IrRhNi2Al4 in R-3m
functional: PET-OMat-S (machine-learned potential)
bulk modulus B: 179 GPa

Ac2SeH4 in R-3m
functional: DFT-HSE06
calculated minimum direct band gap: 3.576 eV
polycrystalline shear modulus in the Voigt-Reuss-Hill approximation: 40.71 GPa
modulus of elasticity (Hill average): 101.2 GPa
second-order elastic constant C11: 139.6 GPa
second-order elastic constant C12: 40.57 GPa
second-order elastic constant C13: 28.54 GPa

ordered GeSe0.6Te0.4 in C2/m, at 1.5 GPa
functional: mBEEF
atomic volume: 22.9 Å³/atom

ordered Ta0.5Nb0.5CoAl2 in P-4m2
functional: DFT-PBEsol
lowest Γ-point phonon frequency excluding acoustic modes (imaginary reported as negative): 105.3 1/cm

Mg2LuSbO6 in R3
functional: LAK
remark: doubtful: the cell isn't fully relaxed
conduction-band effective mass: 0.41 mₑ

Ba3Al3CdAu4 in Cm
functional: DFT-PBEsol
atomic volume: 24.2 Å³/atom

C4H20Al4Cl2P2O6 in P-1
functional: SevenNet-l3i5+D3(BJ) (machine-learned potential)
formation energy from the elements: -0.79 eV per atom

Bi2S3 in P31c, +1.6% biaxial strain in the (0001) plane
functional: DFT-r2SCAN
calculated E_gap: 1.33 eV
experiment: unstrained Bi2S3 (Pnma): band gap 1.26 eV (powder, 295 K, diffuse reflectance)